DFT results

r²SCAN+rVV10 gives SrMnSnS4 [Fdd2] a density of 3.70 g/cm³, an energy above competing phases of 20 meV/atom and a cohesive energy of 4.28 eV/atom.
derived from diffusion Monte Carlo on cohesion (with LDA's fixed nodes) and from the RPA on formation and cohesion (on r²SCAN's orbitals) predicts that monoclinic lithium boron nitride has a shortfall of the RPA's cohesive energy of 0.21 eV per atom.
HSE gives Ag2CdSiTeS3 [Cm] a theoretical least direct gap of 1.71 eV.
revTPSS predicts that Sc2Al [P6_3/mmc] has a magnetic moment of 0.00 μB/atom.
r²SCAN gives cotunnite-type calcium hydride (011) a surface energy of 0.68 J/m2.
Experiment gives LaAsTe (Pnma) a volume of 28.05 Å³/atom (153 K, diffraction). HSE gives LaAsTe [Pnma] a volume of 28.4 Å³/atom.
r²SCAN+D4 gives C12N2Br2F8 [P2_1/c] a density of 2.50 g/cm³ and an energy above competing phases of 356 meV/atom.
HSE gives NaLaMgH6 [P3] a theoretical least direct gap of 4.39 eV.
r²SCAN predicts that Zr8Bi [Cmcm] (remark: the crystal is unstable) has an energy given off on taking up H2 of 2.27 eV per molecule.
the RPA on formation and cohesion (on r²SCAN's orbitals) predicts that CuSbS [Pnma] has a cohesive energy by the RPA of 3.12 eV per atom and a formation energy by the RPA of -0.21 eV per atom.
diffusion Monte Carlo on cohesion (with LDA's fixed nodes) gives X2-YSO [C2/c] a cohesive energy by diffusion Monte Carlo of 7.15 eV per atom.
HSE gives KAl3Si3O10(OH)2 [Cc] a theoretical band gap of 6.70 eV.
r²SCAN gives Sc2RuAu [Fm-3m] a formation energy of -0.71 eV/atom.
r²SCAN predicts that Ta4Nb4Ru [I4/mmm] has a density of 12.70 g/cm³, an energy above competing phases of -6 meV/atom, a cohesive energy of 7.26 eV/atom and a states at Fermi level of 1.00 per eV per atom.
r²SCAN gives Li6CuGa2 (11-23) [R-3m] a surface energy of 0.69 J/m2.
r²SCAN predicts that Si2(CN2)N2 (011) [Aea2] (remark: may be polar) has a surface energy of 1.82 J/m2.